PdAl2Cl8 (P21/c): calculated and measured properties

### Volume
| source | value | notes |
|---|---|---|
| r²SCAN+rVV10 | 26.67 Å³/atom | calculated |
| expt. | 28.45 Å³/atom | diffraction |

### Density
| source | value | notes |
|---|---|---|
| r²SCAN+rVV10 | 2.51 g/cm³ | calculated |
| expt. | 2.36 g/cm³ | single crystal, X-ray density from cell, X-ray diffraction |
| expt. | 2.35 g/cm³ | directly measured density |